Calculated properties

| Crystal | Space group | Theory | Volume per atom [Å^3/atom] | observed |
|---|---|---|---|---|
| TiFe4P2 | P42/mnm | r2SCAN | 12.3 | - |
| Ga4O3(BO3)2 | C2/m | r2SCAN | 11.8 | - |
| ordered WTe0.5Se0.5S | P3m1 | r2SCAN+rVV10 | 20.4 | - |
| Ho6Cu16Al7 | Fm-3m | r2SCAN | 15.7 | - |
| CaLaAl | R-3m | r2SCAN | 31.2 | - |
| La3Pt2Zn2Ge4 | Immm | r2SCAN | 21.4 | - |
| ZrFeSi2 | Cmce | r2SCAN | 14.4 | - |
| NaIn4F12 | I4/mmm | r2SCAN | 16.1 | - |
| Sc4SiC2Bi | P-6m2 | r2SCAN | 17.6 | - |
| Cs4Au2Cl | Fdd2 | r2SCAN | 53.5 | - |
| Ti2Bi | I4/mmm | r2SCAN | 19.4 | - |
| half-Heusler titanium cobalt antimonide | - | r2SCAN | 16.7 | - |
| Rb3Be2F8 | R-3m | r2SCAN | 15.7 | - |
| Li6NBr3 | Ibca | r2SCAN | 18.5 | Li6NBr3 (Fm-3m): volume 17.59 Å³/atom (diffraction) |
| C36 Laves phase MgNi2 | - | r2SCAN | 12.8 | volume 13.29 Å³/atom (diffraction) |
| V12MoAu3 | Pmmm | r2SCAN | 14.3 | - |
| ordered W0.75Mo0.25 | I4/mmm | r2SCAN | 15.8 | - |
| Mg2ZrS4 | P4122 | r2SCAN | 21.7 | - |
| NaLi2RhH6 | P-3m1 | r2SCAN | 11.6 | - |
| Pu2NiSb4 | P-4m2 | r2SCAN+rVV10 | 24.7 | - |
| Cu2HfTeSe2 | C2/m | r2SCAN | 22.2 | - |
| Sc5ZrAl2 | Pbam | r2SCAN | 21.6 | - |
| Ag8Zn | I4/mmm | r2SCAN | 16.9 | - |
| KNa3Al4Si4O16 | P63 | r2SCAN | 12.9 | volume 13.02 Å³/atom (diffraction) |
| Y6Si2BiTe3 | C2/m | r2SCAN+rVV10 | 28.2 | - |
| Ti3Cu4Ge4 | Immm | r2SCAN | 14.5 | - |
| Cs3GdSb2O6 | P-3m1 | r2SCAN | 22.6 | - |
| protactinium(IV) chloride | I41/a | r2SCAN+rVV10 | 25.6 | PaCl4 (I41/amd): volume 26.25 Å³/atom (diffraction) |
| Dy3Pt2Ga9 | Immm | r2SCAN | 18.1 | - |
| Ba3Pb2(BO3)3Br | C2221 | r2SCAN | 16.9 | - |
| ZrBe2 | P6/mmm | r2SCAN | 13.7 | - |
| ordered SrMg0.5Zn1.5Pt2 | P-4m2 | r2SCAN | 19.8 | - |